Hg5Zn2Te7 (space group R-3m); PET-OMat-S (machine-learned potential); average volume per atom 28 Å^3/atom
tetragonal V$_3$B$_2$ (space group #127), -1.6% biaxial strain in the (001) plane; r2SCAN meta-GGA; average volume per atom 10 Å^3/atom; vs observed: unstrained V3B2 (P4/mbm): volume = 10.02 Å³/atom (diffraction)
CoCuSb3 (space group P63mc); GGA-PBEsol; average volume per atom 20 Å^3/atom
tetragonal MgSc$_2$Rh (space group #123); HSE12s; average volume per atom 20 Å^3/atom
hexagonal Mg$_2$Sc$_2$O$_5$ (space group #194), -1.5% uniaxial strain along [1-100]; SevenNet-l3i5 (machine-learned potential); average volume per atom 12 Å^3/atom
MgHg2ZnTe4 (space group R3m), R3m order with 40% unlike pairs; r2SCAN meta-GGA; average volume per atom 33 Å^3/atom
Mn2Fe3Zn4 (space group P-3m1), at 12 GPa; rVV10; average volume per atom 12 Å^3/atom
orthorhombic Ta$_4$WCr$_3$N$_4$ (space group #38); MACE-MPA-0 (machine-learned potential); average volume per atom 11 Å^3/atom
orthorhombic BaSr$_3$O$_8$ (space group #69), -2% uniaxial strain along [001]; r2SCAN meta-GGA; average volume per atom 16 Å^3/atom
cubic ZrIrCuAl (space group #216); r2SCAN meta-GGA; average volume per atom 16 Å^3/atom
HfCd (space group P4/nmm); r2SCAN meta-GGA; average volume per atom 21 Å^3/atom
hexagonal vanadium carbide (space group #187); WC; average volume per atom 9 Å^3/atom; vs observed: VC (Fm-3m): volume = 9.14 Å³/atom (diffraction)
orthorhombic thiourea (space group #26), at 4 GPa; r2SCAN+D3(BJ); average volume per atom 9 Å^3/atom
rhombohedral Hg$_3$Ga$_2$O$_6$ (space group #167); r2SCAN meta-GGA; average volume per atom 17 Å^3/atom
CrTi2HfC2N2 (space group Cm), Cm order with 58% unlike pairs; GGA-PBEsol; average volume per atom 10 Å^3/atom
trigonal GaAl$_2$Sb$_3$ (space group #156); DFT-LDA; average volume per atom 28 Å^3/atom